Within PBEsol, scandium indium aluminum nitride (ScInAlN$_{3}$) (I4mm, tetragonal) (uniaxial strain ε = -1% along [110]) is found to have an a-axis length of 3.141 Å, a lattice constant c of 13.18 Å, a density of 5.843 g/cc, an average nearest-neighbor distance ⟨d$_{NN}$⟩ of 2.084 Å, a shortest N–X distance (X in the first shell) of 2.041 Å and a maximum distance from N to its first-shell neighbors of 2.438 Å.

ordered WS$_{1.25}$Te$_{0.75}$ (P3m1, trigonal) (uniaxial strain ε = +2% along [1$\bar{1}$00]) was studied in vdW-DF-cx, where its strain energy equals 3.622 meV/atom and its uniaxial stress σ (positive in tension) equals 3.330 GPa.

InGaPAs (P3m1) (+0.5% biaxial strain in the (11-20) plane) was studied in PET-OMat-S+D3(BJ) (machine-learned potential) (remark: without LO-TO splitting), where its maximum zone-center phonon frequency (no LO-TO splitting) equals 335 cm^-1.

Experimentally, unstrained ZrV2 (Fd-3m) has a volume of 17.23 Å³/atom (diffraction). Within MACE-MPA-0 (machine-learned potential), MgCu2-type ZrV$_{2}$ (-1.2% biaxial strain parallel to (001)) is found to have an average volume per atom of 16.5 Å^3/atom.

double perovskite Sr₂CoReO₆ was studied in PBE (remark: not the ground state), where its largest atomic spin magnetic moment equals 2.354 μB.

Within r2SCAN+D3(BJ), zinc telluride (F$\bar{4}$3m, cubic) (-1% biaxial strain parallel to (001)) is found to have a strain energy of 1.407 meV/atom and a mean in-plane stress (negative in compression) of -0.746 GPa.

Within PBEsol, niobium selenide (Nb$_{2}$Se$_{5}$) (P2/m, monoclinic) is found to have a ΔE$_{f}$ of -0.39 eV/atom.

rubidium gold manganese chloride (Rb$_{2}$AuMnCl$_{6}$) (P$\bar{3}$m1, trigonal) (lattice fixed to that of Cs$_{2}$AuMnCl$_{6}$) was studied in PBE, where its total magnetic moment per atom equals 0.40 μ_B/atom.

ordered PbZr$_{0.5}$Ti$_{0.5}$O$_{3}$ (P4mm, tetragonal) (+2.4% (001) biaxial strain, out-of-plane dimension fixed) was studied in GLLB-SC, where its calculated band gap equals 3.33 eV.

Within PBEsol, bismuth indium oxide (BiIn$_{3}$O$_{6}$) (R3, rhombohedral) (remark: doubtful: it includes the strain energy of another functional's geometry) is found to have a ΔE$_{f}$ of -1.54 eV/atom.

ordered W$_{0.5}$Mo$_{0.5}$S$_{1.75}$Se$_{0.25}$ (Pm, monoclinic) (-1.5% (001) biaxial strain, out-of-plane dimension fixed) was studied in PBE+D3(BJ), where its calculated smallest direct gap equals 1.320 eV.

Se$_{2}$MoO$_{9}$ (Cmmm, orthorhombic) was studied in PET-OMat-S (machine-learned potential), where its average volume per atom equals 13.4 Å^3/atom.